When the (0001) surface of ScMo(PO4)3 in R-3 is calculated with r2SCAN, the ionization potential is 8.06 eV.
When Dy2Ge2O7 in Fd-3m, #227 is calculated with HSE06 (remark: 4f levels left out), the calculated Eg is 5.11 eV.
We ran r2SCAN+U on the (110) face of MnTi3GeO10 in C2/m, #12 (on: cation) and found that its cation-site H2O adsorption energy is -1.21 eV, its cation-site NH3 adsorption energy is -1.66 eV and its adsorption energy difference (H2O minus NH3) at a metal or metalloid cation site is 0.45 eV.
When ZrO2 in Pbca, #61 is calculated with HSE06, the calculated smallest valence-to-conduction band separation at the same k-point is 5.44 eV. Experiment gives ZrO2 (monoclinic, P21/c) a smallest direct gap of 5.3 eV (electron energy loss spectroscopy).